DFT results

Q: What does PBE+D3 give for the Al$_{Ge}$ defect (site 3 of 3) in monoclinic GeP [C2/m] (on 1 of 18 sublattice sites)?
A: The calculated largest energy gap near the Fermi level is 0.274 eV and the calculated energy gap between occupied and unoccupied states is 0.000 eV.
When undoped GeP (C2/m) is measured, the band gap is 0.9 eV.

Q: What does PW91 give for trigonal AlGa$_2$P$_2$Sb(11-20) [P3m1] (thickness t = 8.1 Å)?
A: The electron affinity (EA) is 3.9 eV.

Task: estimate the r2SCAN meta-GGA result for the (100) surface of PdNiGeSi [Pmn21] (7.0 Å film).
Answer: WF 4.6 eV

Q: What does DFT-LDA give for the (001) surface of NbAl12 [Im-3] (7.6 Å film) (remark: doubtful: it includes the strain energy of another functional's geometry)?
A: The surface energy σ is 1.3 J/m^2.